[PBEsol] lithium metathiogermanate [Imm2, no. 44]: volume per atom = 20 Å3/atom
[PET-OMat-S+D3(BJ) (machine-learned potential)] C6H12N3OP [R3m, no. 160], at 4 GPa: volume per atom = 7 Å3/atom; vs observed: C6H12N3OP (R3m) at ambient pressure: volume = 7.89 Å³/atom (diffraction)
[PET-MAD-S 1.6+D3(BJ) (machine-learned potential)] Rb2AgAuCl5F [Fmm2, no. 42]: volume per atom = 26 Å3/atom
[r2SCAN] indium sesquioxide [C2/m, no. 12], at 8 GPa: volume per atom = 12 Å3/atom; vs observed: In2O3 (R-3c) at ambient pressure: volume = 12.61 Å³/atom (diffraction)
[HSE06] Sr3C [Cmme], at 0.5 GPa: volume per atom = 36 Å3/atom
[rev-vdW-DF2] yttrium oxide iodide [R-3m, no. 166]: volume per atom = 23 Å3/atom
[WC] YFeGa [P4/nmm, no. 129]: volume per atom = 18 Å3/atom
[HSE06] hafnium zirconate [Cmmm, no. 65]: volume per atom = 13 Å3/atom
[HSE06] CuAuSn6 [R-3, no. 148]: volume per atom = 24 Å3/atom
[r2SCAN] InScPt2Ga2 [P-3m1, no. 164], at 5 GPa: volume per atom = 17 Å3/atom
[HSE06] NbWAl2Rh2 [Imm2]: volume per atom = 15 Å3/atom
[r2SCAN] chalcopyrite silver gallium diselenide [I-42d, no. 122], at 1 GPa: volume per atom = 24 Å3/atom; vs observed: AgGaSe2 (I-42d) at ambient pressure: volume = 24.42 Å³/atom (diffraction)
[PBEsol+U] Y9ZnGa2 [Cmmm, no. 65]: volume per atom = 27 Å3/atom
[HSE06] K3BiAs6Se12 [P-3, no. 147]: volume per atom = 31 Å3/atom
[r2SCAN+rVV10] CoTeBr [P21/m]: volume per atom = 23 Å3/atom
[PBEsol] Sc5Sb3S [P6_3/mcm, no. 193]: volume per atom = 21 Å3/atom
[PBEsol] Ni3Fe2Co2 [Imm2]: volume per atom = 11 Å3/atom
[SevenNet-0 (machine-learned potential)] InB2NAsP [Pm, no. 6]: volume per atom = 14 Å3/atom
[r2SCAN] La2TaNbO8 [C2], -0.8% biaxial strain in the (100) plane: volume per atom = 14 Å3/atom
[MS1] MnCo2Ga3 [P4/mmm, no. 123] (remark: doubtful): volume per atom = 12 Å3/atom
[PBEsol] YTi2N3 [I4/mmm, no. 139], +1% biaxial strain in the (001) plane: volume per atom = 11 Å3/atom
[r2SCAN+D3(BJ)-ATM] C10H18Br2N4S2Sn [P-1, no. 2], at 6 GPa: volume per atom = 9 Å3/atom; vs observed: C10H18Br2N4S2Sn (P-1) at ambient pressure: volume = 11.75 Å³/atom (293 K, diffraction)
[HSE06] Fe7InN2 [Fm-3m, no. 225], -0.75% biaxial strain in the (001) plane (remark: doubtful): volume per atom = 12 Å3/atom
[r2SCAN] β-quartz silicon dioxide: volume per atom = 14 Å3/atom; vs observed: volume = 13.23 Å³/atom (diffraction)